Ga9NAs8 (P31m) | HSE06 | calculated widest gap near the Fermi level: 0.380 eV | calculated gap between filled and empty levels: 0.380 eV
johachidolite CaAlB3O7, neutral oxygen vacancy (V_O) (site 2 of 3), 48-atom cell | GW (G0W0@r2SCAN) | calculated widest gap near the Fermi level: 6.187 eV | calculated gap between filled and empty levels: 6.187 eV
Ga3PAsSb (P-4m2), selenium dopant on an arsenic site (Se_As), 1 in 4 | r2SCAN | calculated widest gap near the Fermi level: 0.443 eV | calculated gap between filled and empty levels: 0.000 eV
PdSe6Br2 (P-1), neutral Se vacancy (site 3 of 3), 27-atom cell | HSE06+D3(BJ) | calculated widest gap near the Fermi level: 1.455 eV | calculated gap between filled and empty levels: 1.455 eV
CsMnO6At (P312) | HSE06 (remark: doubtful) | calculated widest gap near the Fermi level: 2.068 eV
ferroelectric LiTaO3 (R3c), Te substituting for Ta, 12.5% Te | HSE06 (remark: doubtful: the run may have ended in a false, metastable or unconverged electronic or spin state) | calculated widest gap near the Fermi level: 2.848 eV | calculated gap between filled and empty levels: 0.000 eV | net spin moment of the cell: 0.000 μB | largest spin moment on one atom: 0.000 μB; vs measured: undoped LiTaO3 (R3c): optical gap 4.64 eV (single crystal, optical absorption)
potassium germyl (P2_1/m), tin dopant on a germanium site (Sn_Ge), 1 in 6 | HSE03 | calculated widest gap near the Fermi level: 2.905 eV | calculated gap between filled and empty levels: 2.905 eV
Mo2S3Se (Pmc21), neutral Se-on-S antisite (site 2 of 3), 24-atom cell | GFN1-xTB (tight binding) (remark: doubtful: it relaxed to a cell whose proportions differ from the given one's by over 8%) | calculated widest gap near the Fermi level: 1.060 eV | calculated gap between filled and empty levels: 1.060 eV; vs measured: Mo2S3Se (alloy, P63/mmc): optical gap 1.79 eV (1 layer, photoluminescence)
Ga3Al2BAs6 (P1), Si substituting for Al (site 1 of 2), 1 in 4 | HSE06 | calculated widest gap near the Fermi level: 0.896 eV | calculated gap between filled and empty levels: 0.000 eV
Hg3Zn3S4Se2 (Cm), lithium dopant on a mercury site (Li_Hg) (site 2 of 3), 1 in 9 | PBEsol | calculated widest gap near the Fermi level: 0.527 eV | calculated gap between filled and empty levels: 0.000 eV
KSO4 (P-1), phosphorus dopant on an oxygen site (P_O) (site 4 of 4), 1 in 16 | DD-r2SCANH | calculated widest gap near the Fermi level: 5.710 eV | calculated gap between filled and empty levels: 5.710 eV | net spin moment of the cell: 1 μB | largest spin moment on one atom: 0.386 μB
Ga5AlN4P2 (P3), neutral nitrogen vacancy (V_N) (next to 1 Al and 3 Ga), 36-atom cell | DSH (remark: doubtful: the run may have ended in a false, metastable or unconverged electronic or spin state) | calculated widest gap near the Fermi level: 1.158 eV
barium nickelate (P6_3mc), hafnium dopant on a barium site (Hf_Ba), 1 in 6 | HSE06 | calculated widest gap near the Fermi level: 2.192 eV | calculated gap between filled and empty levels: 0.141 eV | net spin moment of the cell: 2 μB | largest spin moment on one atom: 0.805 μB
zinc aluminate spinel | HSEsol | calculated widest gap near the Fermi level: 5.880 eV | calculated gap between filled and empty levels: 5.880 eV
Cs2CdS2 (Ibam), Cl substituting for S, 1 in 12 | HSE06 | calculated widest gap near the Fermi level: 1.651 eV | calculated gap between filled and empty levels: 0.910 eV | net spin moment of the cell: 1 μB | largest spin moment on one atom: 0.177 μB
K2Pb2Ge2O7 (P-3) | LMBJ | calculated widest gap near the Fermi level: 4.123 eV | calculated gap between filled and empty levels: 4.123 eV